Computed values

| Compound | Space group | System | Functional | Remark | Result | expt. |
|---|---|---|---|---|---|---|
| AlW | P3m1 | - | PBEsol | - | volume 15.6 A^3/atom | - |
| SbBiN2O | Cc | - | LDA | - | calculated min. direct gap 0.617 eV | - |
| CrNbSi | P-62m | - | PBE | doubtful: it includes the strain energy of another functional's geometry | formation energy -0.50 eV atom⁻¹ | - |
| rock-salt InN | Fm-3m | - | PBE+rVV10L | - | volume 12.9 A^3/atom | InN (P63mc): volume = 15.39 Å³/atom (diffraction) |
| ordered Sr0.5Ca0.5TiO3 | Cmmm | +2% biaxial strain in the (001) plane, other dimensions held | r²SCAN | - | mean in-plane stress σ_∥ (positive = tensile) 7.563 GPa | - |
| ordered CdSe0.5Te0.5 | P-4m2 | +3% biaxial strain in the (001) plane, other dimensions held | PBEsol | - | mean nearest-neighbour distance 2.751 Å; min. Cd–1NN distance 2.721 Å; d_max from Cd to its first coordination shell 2.841 Å | - |
| LiZnPTe4 | I-4 | - | PBEsol | - | formation energy -0.18 eV atom⁻¹ | - |
| MgCd2N2 | I4/mmm | - | PBEsol | - | D(E) averaged from about 0.2 eV below to about 0.2 eV above E_F 0.267 states/eV per atom | - |
| Zn4ZrSrSi4 | P4mm | - | SevenNet-l3i5 (machine-learned potential) | doubtful: it relaxed to a cell whose proportions differ from the given one's by over 8% | volume 18.2 A^3/atom | - |
| W3Si | P42/nbc | - | r²SCAN | - | calculated band gap 0.00 eV | W3Si (A15, Pm-3n): band gap = 0 eV (a metal, no gap) |
| VWS2Se2 | P3m1 | - | PBE+D3(BJ) | - | formation energy -0.79 eV atom⁻¹ | - |
| ordered Al0.25Ga0.75BNAs | P-6m2 | - | PBE+D3(BJ) | - | volume 15.6 A^3/atom | - |
| CuIn4 | I4/mmm | - | revPBE | doubtful: it includes the strain energy of another functional's geometry | formation energy 0.06 eV atom⁻¹ | - |
| C15 Os2Th | - | - | AM05 | - | D(E) averaged from about 0.2 eV below to about 0.2 eV above E_F 0.849 states/eV per atom | - |
| MoTiN2 | P-6m2 | -3% biaxial strain in the (10-10) plane, other dimensions held | optB88-vdW | - | D(E) averaged from about 0.2 eV below to about 0.2 eV above E_F 0.370 states/eV per atom; average electron speed at the Fermi level 2.296 10⁵ m/s | - |
| Cu3CdO4 | P3m1 | - | PBE | - | formation energy -0.49 eV atom⁻¹ | - |